First-principles data

Calculations on ScSbTe3 (Pnma) with DFT-HSE06 yield a calculated min. direct gap of 1.19 eV and a calculated SOC-corrected band gap of 0.96 eV.
With vdW-DF-cx, we obtain for Tl2Te3 (C2/c) a calculated min. direct gap of 0.47 eV. In the lab, Tl2Te3 (C2/c) shows a band gap of 0.7 eV (single crystal, conductivity and Hall effect).